{"formula": "alpha-PbO2-type GeO2", "sg": "Pbcn", "case": "(010) surface, 13.5 Å film", "xc": "GGA-PBE", "surface energy [J/m2]": 1.2}
{"formula": "trigonal Zn6Sr3AsP2Sb3", "sg": "P31m, #157", "xc": "PET-OMAD-S (machine-learned potential)", "shear modulus (Hill average) [GPa]": 21.72, "Young's modulus (Hill average) [GPa]": 57.48, "highest zone-centre vibration of the computed cell [cm⁻¹]": 251.9, "energy of mixing from SrZn2AsSb and SrZn2PSb in the P3m1 structure [meV/atom]": -0.398, "Poisson's ratio (Hill average)": 0.323, "longitudinal speed of sound in a polycrystal [km/s]": 3.892}
{"formula": "YTaBr5Cl3", "sg": "P1", "xc": "PBE+D3(BJ)", "electron effective mass [m_e]": 1.94}
{"formula": "Cu", "sg": "Fm-3m", "xc": "r²SCAN", "density of states within about 0.4 eV of the Fermi level [states/eV per atom]": 0.274}
{"formula": "trigonal PtSeTe(11-20) surface", "sg": "P3m1, #156", "case": "5.9 Å film", "xc": "GGA-PBEsol", "surface energy [J/m2]": 0.9}
{"formula": "4H-Ge", "sg": "P63/mmc", "case": "(0001) surface, 6.6 Å film, hydrogen-capped", "xc": "r²SCAN", "remark": "doubtful: it includes the strain energy of another functional's geometry", "surface energy relative to the bulk and H2 molecules [J/m²]": 0.275}
{"formula": "rhombohedral Sr2F3Cl(11-20) surface", "sg": "R3m, #160", "case": "6.3 Å film", "xc": "PBE0@PBE", "electron affinity [eV]": 0.8}
{"formula": "o-zirconium ruthenium phosphide", "case": "point defect As_P, 12.5% As", "xc": "r²SCAN", "density of states within about 0.4 eV of the Fermi level [states/eV per atom]": 0.518}
{"formula": "SrSO3", "sg": "P21/m", "case": "(010) surface, 7.9 Å film", "xc": "HSE06@PBE", "calculated band gap [eV]": 5.3}
{"formula": "tetragonal cadmium chloride", "sg": "P-4m2, #115", "xc": "PBE+D3(BJ)", "calculated band gap [eV]": 3.0, "lab value": "CdCl2 (phase not stated): band gap = 6.7 eV (35 K, approximate, onset of interband transition above exciton peak, reflectance)"}
{"formula": "trigonal Ga2AlIn3P3As3(10-10) surface", "sg": "P31m, #157", "case": "12.3 Å film", "xc": "PBE+D3(BJ)", "electron affinity [eV]": 3.8}
{"formula": "rock-salt tantalum carbide(001) surface", "case": "13.3 Å film", "xc": "r²SCAN", "work function [eV]": 3.5, "lab value": "work function = 4.3 eV ((001) face, experiment quoted from Aizawa)"}
{"formula": "beta-copper(I) tetraiodomercurate(II)", "sg": "I-42m, #121", "xc": "GGA-PBE", "volume [Å³/atom]": 35, "lab value": "volume = 32.45 Å³/atom (diffraction)"}
{"formula": "Hf3Si3N8", "sg": "R3", "xc": "GGA-PBEsol", "density [g/cm³]": 7.569, "mean distance to the nearest neighbour [Å]": 1.803, "lattice constant a [Å]": 9.133, "lattice constant c [Å]": 6.667, "mean distance from Hf to its 4 nearest neighbours [Å]": 2.081}
{"formula": "B1 magnesium oxide(110) surface", "case": "14.9 Å film", "xc": "GGA-PBEsol", "calculated smallest direct gap [eV]": 2.198, "lab value": "bulk MgO (magnesia, Fm-3m): band gap = 7.8 eV"}
{"formula": "CoNiSi2", "case": "(010) film, about 12 Å thick (on the ordered crystal's own axes), with Ir for the outermost Co", "xc": "r²SCAN", "work function [eV]": 4.6}